Compound; Symmetry; Case; Functional; Remark; Result; experiment
Pb2ZrSnO6; P4/mmm; -; HSE06@PBE; -; computed smallest valence-to-conduction band gap at the same k-point 3.573 eV; -
RbAu; Pm-3m; on the lattice of CsAu; PBE; -; computed VBM–CBM gap 0.57 eV; -
titanium orthosilicate (TiSiO4); I-4; -; optB88-vdW; doubtful: it relaxed to a cell whose proportions differ from the given one's by over 8%; conduction-band effective mass 3.04 m₀; -
tetradymite-type Sb2SeTe2; R-3m; +1.5% uniaxial strain along [11-20]; PBE+D3(BJ); -; mean atomic volume 29.8 Å³/atom; unstrained Sb2SeTe2 (R-3m): volume 30.32 Å³/atom (302 K, diffraction)
MnFePtCo5; Pmmm; -3.6% [001] uniaxial strain, lateral dimensions fixed; BLYP; -; "near-Fermi-level density of states (DOS, window half-width ≈ 0.2 eV) 1.544 states/eV per atom; near-E_F spin polarization 8.97 %; maximum spin magnetic moment on a single atom 2.431 μB"; -
Cu2AuIn; F-43m; -; SCAN; -; "near-Fermi-level density of states (DOS, window half-width ≈ 0.2 eV) 0.256 states/eV per atom; avg. Fermi velocity v_F 13.17 10⁵ m/s"; -
TiCrCSi; R3m; -; r²SCAN; -; "ρ 4.902 g/cm3; avg. NN distance r_NN 2.148 Å; unit cell dimension a 2.962 Å; c-axis length 18.73 Å; avg. NN distance at the Cr site (3 neighbors) 1.976 Å"; -
MoSeTe; P6_3mc; +1% (0001) biaxial strain; PBE; -; computed VBM–CBM gap 0.63 eV; -
Fe2AsI; -; two-dimensional (2D) nanosheet, uniaxial strain ε_yy = +0.5%, y in-plane and ⊥ shortest lattice vector; HSE06; -; total magnetic moment per atom 1.64 Bohr magnetons per atom; -
Ti2HgN2; P4mm; -; MACE-MPA-0 (machine-learned potential); -; ΔE_f -0.87 eV per atom; -
Se; P3121; +1.5% biaxial strain in the (0001) plane; PET-MAD-S 1.6+D3(BJ) (machine-learned potential); doubtful: it relaxed to a cell whose proportions differ from the given one's by over 8%; "E_strain 0.647 meV per atom; ⟨σ_∥⟩ (tension positive) 0.229 GPa"; -
TiWO5; I4mm; pressure: 12 GPa; LDA; -; computed smallest valence-to-conduction band gap at the same k-point 0.842 eV; -
CaPbF4; R-3m; -; PBEsol; -; conduction-band effective mass 0.59 m₀; -
hcp elemental magnesium; P6_3/mmc; pressure: 1.5 GPa; RPBE; -; mean atomic volume 22.7 Å³/atom; Mg (P63/mmc) at ambient pressure: volume 23.24 Å³/atom (diffraction)
Mo4S4SeTe3; Pm; +1% (001) biaxial strain; LDA; -; conduction-band effective mass 0.70 m₀; -
KFeV2O6; P4mm; -; r²SCAN; -; maximum spin magnetic moment on a single atom 3.940 μB; -